r²SCAN predicts that BCFeLu (space group Pm) has a density of 8.62 g/cm³, a cohesive energy of 6.01 eV/atom and a states at Fermi level of 0.138 per eV per atom.
Experiment gives RbAu (Pm-3m) a volume of 34.41 Å³/atom (293 K, diffraction). r²SCAN predicts that RbAu (space group P63/mmc) has a volume of 42.0 Å³ per atom.